DFT results

[PBEsol] rhombohedral Cu5Pb (space group R32): V/N = 14 Å³ per atom
[PBEsol] chalcopyrite AgInS2, [100]–[001] shear strain: +4.5%: lowest zone-center optical phonon frequency (negative if imaginary) = 33.56 cm⁻¹
[r²SCAN] tetragonal TaNi (space group P4/nmm), in the TaPd lattice: density of states within about 0.2 eV of the Fermi energy = 0.556 states/eV per atom, average Fermi velocity = 4.172 10⁵ m/s, intraband plasma frequency ωp (isotropic average) = 4.350 eV, basal-plane Drude plasma energy ħω_p = 4.798 eV, unscreened plasma frequency along c = 3.276 eV, ρ × λ (directional average) = 11.87 10⁻¹⁶ Ω m²
[HSE06] hexagonal Mg3Rh2PdIn3 (space group P-62m): density of states within about 0.2 eV of the Fermi energy = 0.350 states/eV per atom
[r2SCAN+SOC] orthorhombic Y2IrSi (space group Amm2), -1% axial strain in the [001] direction: V/N = 22 Å³ per atom
[HSE06] monoclinic Ba2Cu2STeSe (space group Cm), -1% equibiaxial strain in (001): lattice parameter along the a axis = 12.54 angstrom, unit cell dimension b = 4.254 angstrom, lattice parameter c = 7.957 angstrom, mass density = 5.821 g/cm3, mean distance to the closest neighbouring atom = 2.628 angstrom, shortest Ba–X distance (X in the first shell) = 3.000 angstrom
[LDA] rhombohedral InB4As2P3 (space group R3m): formation energy per atom = 0.0 eV/atom
[PBEsol+D3(BJ)] Na2MgCdAs2 (space group P-4m2): mh* (harmonic average over directions) = 0.127 m₀
[MACE-MPA-0 (machine-learned potential)] cubic Ca4Ga6O13 (space group I-43m): formation energy per atom = -2.4 eV/atom
[CHGNet 0.3.0 (machine-learned potential)] Ti2AlN (space group P63/mmc), +1% biaxial strain in the (0001) plane: V/N = 13 Å³ per atom
[r²SCAN] RhCu5 (space group P4/mmm): V/N = 12 Å³ per atom
[PBEsol] orthorhombic CdP2 (space group Pna21) (remark: without LO-TO splitting): highest phonon wavenumber at q = 0 (without LO–TO splitting) = 459 cm⁻¹ [observed: CdP2 (P43212): highest zone-centre phonon = 465.7 cm⁻¹ (single crystal, infrared reflectance)]